1. WZ InAs, (10-10) slab: r2SCAN+rVV10 electron affinity at the semilocal level 4.69 eV, semilocal IP 5.04 eV; vs expt.: InAs (F-43m): electron affinity = 4.9 eV, ionisation energy = 5.3 eV (photoemission threshold)
2. Ba2 Bi1 In1 O6 (space group Fm-3m), (210) slab: r2SCAN meta-GGA surface energy 1.19 J m⁻²
3. Be1 P2 Zr3 (space group Pnma), (301) slab: r2SCAN+rVV10 surface energy 2.25 J m⁻²
4. Nd2 S5 Si1 (space group P2<sub>1</sub>/c): HSE06 hybrid DFT density 4.40 g/cm^3, energy relative to competing phases 14 meV/atom
5. MnCo5 (space group P-3m1): r2SCAN meta-GGA formation energy -0.07 eV/atom
6. hexagonal Sb<sub>2</sub>Te (space group P-3m1): rev-vdW-DF2 computed band gap E<sub>g</sub> 0.00 eV
7. tetragonal scheelite BiVO<sub>4</sub>: r2SCAN+rVV10 density 7.13 g/cm^3, energy relative to competing phases -72 meV/atom, crystal binding energy relative to isolated atoms 5.32 eV/atom; vs expt.: BiVO4 (pucherite, Pbcn): density = 6.57 g/cm³
8. F6 Mg1 Ni2 (space group P-31m): r2SCAN meta-GGA magnetic moment per atom 0.44 Bohr magnetons per atom
9. Mg3P2 (space group P-3m1): HSE06 hybrid DFT mean atomic volume 19.4 Å³ per atom; vs expt.: Mg3P2 (Pn-3m): volume = 20.75 Å³/atom (diffraction)
10. C6 Nb5 Ti1 (space group C2/m): r2SCAN meta-GGA mean atomic volume 11.1 Å³ per atom
11. scheelite-type YVO<sub>4</sub>: an optimally tuned hybrid (PBE-based) tuned percentage of short-range HF exchange 21.0 %, second central moment of the Wannier function used in the tuning procedure 1.07 Å²
12. LaMg6Sn2 (space group C2/m): r2SCAN meta-GGA magnetic moment per atom 0.00 Bohr magnetons per atom
13. B1 Ba1 F1 O3 Zn1 (space group P-6): r2SCAN meta-GGA electron–phonon contribution to dE_g/dT near 300 K (r2SCAN phonons, no thermal expansion) -1.332 meV/K
14. Pd4Cu5Al (space group R-3m): r2SCAN+rVV10 (remark: 59% if the elements aren't told apart) relative area of the most exposed facet family in the Wulff construction 31 %
15. Al1 O2 Pd1 (space group R-3m): r2SCAN meta-GGA magnetic moment per atom 0.00 Bohr magnetons per atom
16. Ge1 Te2 (space group P-3m1): r2SCAN+rVV10 bulk elastic modulus 59 GPa
17. Ir4 Ta11 (space group P4<sub>2</sub>/mnm): r2SCAN meta-GGA formation energy -0.52 eV/atom
18. Ba2 Sn1 Te3 (space group P-3m1): r2SCAN+rVV10 bulk elastic modulus 36 GPa
19. BaCr2O4 (space group Pmmn): r2SCAN meta-GGA mean atomic volume 13.4 Å³ per atom; vs expt.: volume = 13.37 Å³/atom (diffraction)
20. O9 V2 Zn4 (space group P2<sub>1</sub>), point defect Bi<sub>V</sub>: the study of a defect (r2SCAN, against HSE06's band edges) defect formation enthalpy at mid-gap E<sub>F</sub> under the growth conditions most favourable to the defect 2.70 eV
21. Ca16 Ge15 N32 Si1 (space group I-4), (101) slab: r2SCAN meta-GGA surface energy 1.65 J m⁻²
22. Al7 In24 N32 Sb1 (space group P1), (-111) slab: r2SCAN meta-GGA surface energy 1.40 J m⁻²
23. Ag1 Ba1 Se3 Y1 (space group Cmcm): HSE06 with spin-orbit coupling where it matters, at 300 K HSE06 hole DOS mass 0.54 m₀
24. Ag1 Al1 Se4 Zn2 (space group I-42m): the study of doping limits (r2SCAN, against HSE06's band edges) n-type Fermi-level pinning position below the conduction band edge 0.66 eV, Fermi-level limit for hole doping, measured upward from the top of the valence band 0.47 eV, higher of the two doping limits, each measured into the gap from its band edge 0.66 eV
25. Ge2 Hf1 O6 (space group Pbcn): HSE06 hybrid DFT formation energy -2.32 eV/atom
26. rhombohedral Th<sub>2</sub>Co<sub>17</sub>: r2SCAN meta-GGA magnetic moment per atom 1.40 Bohr magnetons per atom; vs expt.: saturation moment per atom = 1.27 μB (Th2Zn17 type, 0 K)
27. B4 Ni1 (space group R-3m): r2SCAN+rVV10 modulus of rigidity (G) 173 GPa, modulus of elasticity in tension 425 GPa
28. Ga4 Sb2 Sn1 Te1 (space group I-42m): r2SCAN meta-GGA electronic part of the relative permittivity at the r²SCAN level 16.15
29. In2 Mg3 Sc3 (space group Pm): r2SCAN+rVV10 mean atomic volume 22.0 Å³ per atom
30. Ba3 Mg1 O1 (space group Pm-3m): r2SCAN+rVV10 formation energy -1.16 eV/atom
31. γ-In<sub>2</sub>Se<sub>3</sub>: G₀W₀@r2SCAN (with r2SCAN's spin-orbit coupling added) computed G0W0+SOC direct band gap 2.17 eV, computed G0W0+SOC direct–fundamental gap difference 0.00 eV
32. Lu4MnS7 (space group C2/m): HSE06 hybrid DFT computed minimum direct energy gap 1.71 eV